First-principles data

Within DFT-PBEsol, tetragonal ordered Sn0.25Ge0.125Si0.625 in P-42m (under uniaxial strain of +4.5% in the [110] direction) is found to have a strain energy of 14.94 meV per atom and a σ (uniaxial, tension positive) of 4.389 GPa.

Within r²SCAN+rVV10, hexagonal Ge1 N1 Ti2 in P6_3/mmc is found to have a near-Fermi-level density of states (DOS, window half-width ≈ 0.2 eV) of 0.488 states/eV per atom.

Ga2SeS in P3m1 (+0.5% uniaxial strain along [1-100]) was studied in DFT (LDA), where its volume per atom equals 22.2 Å^3/atom.

Within rev-vdW-DF2, tetragonal N1 Sc1 Zn1 Zr2 in P4/mmm is found to have a volume per atom of 17.1 Å^3/atom.

Within DFT-PBEsol, orthorhombic Er2 Ni2 Sn1 in Immm (remark: not the ground state) is found to have a ΔEf of -0.59 eV per atom.

monoclinic C3 S1 Se2 Y6 in C2/m (P = 3 GPa) was studied in DFT-r2SCAN, where its cell parameter a equals 6.446 Å, its b lattice parameter equals 11.16 Å, its unit-cell edge length c equals 6.785 Å, its volumetric mass density equals 5.446 g/cc, its nearest-neighbor distance averaged over all atoms equals 2.598 Å and its shortest center-to-vertex distance in the S coordination polyhedron equals 2.833 Å.

Within DFT (LDA), HfCrSi2C4 in P3m1 (remark: doubtful: it includes the strain energy of another functional's geometry) is found to have a ΔEf of 0.08 eV per atom.

rhombohedral Ge1 Pb3 Si6 in R3m (at the lattice parameters of Sn3GeSi6) was studied in DFT-r2SCAN (remark: without LO-TO splitting), where its highest phonon wavenumber at q = 0 (without LO–TO splitting) equals 478 1/cm.

rhombohedral Pd2 Zn3 in R-3m was studied in DFT-HSE06, where its ΔEf equals -0.58 eV per atom.

tetragonal As1 Ir1 La1 in I4_1md ((100) in-plane biaxial strain of +2%, no out-of-plane cell relaxation) was studied in MN15-L, where its near-Fermi-level density of states (DOS, window half-width ≈ 0.2 eV) equals 0.517 states/eV per atom.

Within PET-OMat-S (machine-learned potential), trigonal Al3 As1 P1 Sb1 in P3m1 is found to have a single-crystal elastic constant C44 of 31.12 GPa, a Hill-averaged Poisson ratio of 0.266, a Vickers hardness predicted by an empirical model of 5.202 GPa, a longitudinal wave speed cL in a polycrystal of 5.585 km/s, a S-wave velocity of the polycrystalline material of 3.155 km/s and an elastic-constant Debye temperature TD of 358.9 K.

Within PET-OMat-S (machine-learned potential), tetragonal Al2 Co3 Tl1 in P4/mmm is found to have a B0 of 141 GPa.

Experiment gives unstrained LaNbO4 (monoclinic fergusonite, C2/c) a band gap of 4.35 eV (powder, UV-vis diffuse reflectance). fergusonite LaNbO4 in C2/c (ε_biax = +2.4% in the (001) plane) was studied in DD-PBE0, where its calculated minimum direct band gap equals 6.418 eV.

Within DFT-r2SCAN, rhombohedral B1 Ga4 P4 Sb1 in R3m is found to have a cell parameter a of 3.832 Å, a unit-cell edge length c of 47.40 Å, a volumetric mass density of 4.425 g/cc, a nearest-neighbor distance averaged over all atoms of 2.324 Å, a shortest center-to-vertex distance in the Ga coordination polyhedron of 2.322 Å and a longest Ga–X distance (X = first-shell neighbor) of 2.502 Å.

Within DFT-r2SCAN, trigonal Cd1 Cl6 Cs1 Ga1 in P312 (at the lattice parameters of CsPbGaCl6) is found to have a lowest zone-centre optic mode frequency (negative when imaginary) of 38.84 1/cm, an average high-frequency dielectric constant of 2.574, a direction-averaged n(0) of 1.604 and a refractive index difference ne − no of -0.126.

Experimentally, unstrained Ag1 Al1 Se2 (I-42d) has a band gap of 2.7 eV (powder, diffuse reflectance). Within DFT-HSE06, trigonal Ag1 Al1 Se2 in P3m1 (under uniaxial strain of -1.5% in the [1-100] direction) is found to have a calculated energy band gap of 1.83 eV.

Within DFT-r2SCAN, triclinic Ga1 P1 S1 Se3 in P1 (ε_biax = +0.5% in the (001) plane) is found to have a volume per atom of 26.0 Å^3/atom.

Within DFT-r2SCAN, rhombohedral Cs1 O3 Ta1 in R-3 (remark: doubtful) is found to have a directionally averaged hole effective mass (harmonic mean) of 4.354 mₑ.

tetragonal K1 O1 Rb1 in P4_2/mmc was studied in DFT (LDA), where its calculated energy band gap equals 1.36 eV.

trigonal Al6 As2 P1 Sb3 in P3m1 was studied in DFT-PBEsol, where its B0 equals 62 GPa.

Within r²SCAN+D3(BJ), monoclinic ordered La2GeBr1.5Cl0.5 in Cm (remark: doubtful) is found to have an electron effective mass m* of 0.39 mₑ.

tetragonal ordered CaCuSb0.25As0.75 in I4mm (P = 20 GPa) was studied in DFT-r2SCAN, where its lowest zone-centre optic mode frequency (negative when imaginary) equals 80.15 1/cm.

trigonal ordered ScIn0.5Ga0.5O3 in P-3m1 (under uniaxial strain of -2% in the [0001] direction) was studied in DFT-HSE06, where its calculated minimum direct band gap equals 3.745 eV, its strain energy equals 3.927 meV per atom and its σ (uniaxial, tension positive) equals -4.958 GPa.

Within DFT-PBEsol, rhombohedral B2 Ga2 O7 Sr1 in R32 (remark: doubtful) is found to have a directionally averaged hole effective mass (harmonic mean) of 7.343 mₑ.